compound	space group	case	expt.	functional	remark	result
TiCd2	P63/mmc	-	-	optB88-vdW	-	net magnetic moment 0.49 μB/atom
Na4AuVO5	Cmcm	-	-	PBE+U	-	formation energy -1.75 eV/atom
graphite (C)	P63/mmc	under biaxial strain of +3% in the (0001) plane	-	LDA	doubtful	lowest optical phonon at the zone centre (negative if imaginary) 36.21 cm⁻¹
wurtzite CdS	P63mc	-	volume = 25.12 Å³/atom (diffraction)	r2SCAN	-	volume 25.4 Å³/atom
ordered In0.25Ga0.75N	P-4m2	-	-	SevenNet-l3i5 (machine-learned potential)	without LO-TO splitting	highest zone-center phonon frequency 639 cm-1
Na2GeS3	Cmc21	-	-	rSCAN	-	formation energy -0.99 eV/atom
Cs1 H6 K1 Mn1	F-43m	-	-	PBEsol	-	shear modulus (Hill average) 5.83 GPa; Young's modulus (Hill average) 15.38 GPa; elastic constant C11 23.30 GPa; elastic constant C12 9.49 GPa; elastic constant C44 5.21 GPa; largest spin moment on one atom 3.061 μB
Nb1 Si4 Ti1	F222	uniaxial strain ε = +0.8% along [100]	-	PBEsol	-	density of states within about 0.2 eV of the Fermi level 0.252 states/eV per atom; energy relative to the unstrained cell 0.876 meV/atom; uniaxial stress, positive in tension 2.742 GPa
C1 Mo1 Sn1 Ti1	Pmm2	-	-	SevenNet-l3i5 (machine-learned potential)	-	volume 17.8 Å³/atom
Br1 Cl1 Cs1 I1 Sn1	P4/mmm	uniaxial strain ε = -1.2% along [100]	-	PET-OMAD-S (machine-learned potential)	-	energy relative to the unstrained cell 0.863 meV/atom; uniaxial stress, positive in tension -0.600 GPa
tetragonal PbTiO3	P4mm	-	-	LDA	-	hole mass (harmonic mean over directions) 0.436 m_e
hedenbergite (CaFeSi2O6)	-	under biaxial strain of -1% in the (100) plane	-	PBEsol	doubtful: the gap is so narrow that the bands may be inverted	hole mass (harmonic mean over directions) 2.773 m_e
Br2 Ni1	P-3m1	under an applied pressure of 3 GPa	Br2 Ni1 (CdCl2 type, R-3m) at ambient pressure: ordered moment = 2 μB (for Ni)	r2SCAN	-	largest spin moment on one atom 1.536 μB
Hf1 Mg1 O6 Sr1 Zr1	Pmm2	-	-	HSE06@PBE	-	theoretical band gap 4.44 eV
As1 Ga1 In1 Sb1	R3m	-	-	MACE-MPA-0 (machine-learned potential)	-	formation energy -0.21 eV/atom
Cd1 Cu1 O6 Zn4	Cm	-	-	PBE	-	formation energy -1.13 eV/atom
Co1 K2 Se2	Ibam	-	-	PBEsol	not the ground state	density of states at the Fermi level 0.814 states/eV per atom; spin polarisation near the Fermi level -99.47 %; largest spin moment on one atom 2.137 μB
Ge5O6	P21/c	-	-	rev-vdW-DF2	-	mean distance from the Ge site to its first shell of neighbours 1.936 Å
WSiC2	P3m1	at 8 GPa	-	PBE	-	density of states within about 0.4 eV of the Fermi level 0.327 states/eV per atom
NaCl-type TlI	-	-	TlI (α, rhombic, Cmcm): density = 7.07 g/cm³ (293 K)	PBE	-	density 6.117 g/cm³; mean distance to the nearest neighbour 3.556 Å; lattice constant a 7.112 Å; mean distance from the I site to its 6 nearest neighbours 3.556 Å
Ga2 Se1 Te2	R-3m	-	-	rev-vdW-DF2	without LO-TO splitting	highest zone-center phonon frequency 194 cm-1
ordered Sc0.75In0.25N	Pm-3m	-	-	HSE06	-	theoretical smallest direct gap 1.756 eV
Nb1 Re1 S6 W1	-	nanosheet	-	r2SCAN	-	ionization energy 5.92 eV
Cd3 Pb2 Se4 Te1	Cm	-	-	PET-OMat-S (machine-learned potential)	-	formation energy -0.48 eV/atom
MnFe2PdNi2	Cm	-	-	SevenNet-l3i5 (machine-learned potential)	without LO-TO splitting	highest zone-center phonon frequency 260 cm-1
GeSi4C4Sn	Imm2	+2% biaxial strain in the (001) plane, other dimensions held	-	LDA	-	theoretical band gap 0.00 eV
C2 O8 Si1 Sn1	Immm	-	-	MACE-MPA-0 (machine-learned potential)	doubtful: it relaxed to a cell whose proportions differ from the given one's by over 8%	volume 11.3 Å³/atom
NaMgHBr2	Pmmm	at 5 GPa	-	PBE	-	theoretical band gap 3.94 eV
tetragonal SrMoO4	-	-	volume = 14.59 Å³/atom (diffraction)	PBE	-	volume 15.2 Å³/atom
As1 Mn1 Pt1	F-43m	-	-	PET-OMat-S (machine-learned potential)	-	shear modulus (Hill average) 27.66 GPa; Young's modulus (Hill average) 76.74 GPa; elastic constant C11 139.5 GPa; elastic constant C12 100.2 GPa; elastic constant C44 34.77 GPa; Poisson's ratio (Hill average) 0.387
Ag3 Ge1 La3 Si2	P-6	-	-	r2SCAN	doubtful	density of states within about 0.2 eV of the Fermi level 0.114 states/eV per atom
Cu2 In1 O4 Sc1	P-3m1	-	-	HSE06	-	theoretical smallest direct gap 2.865 eV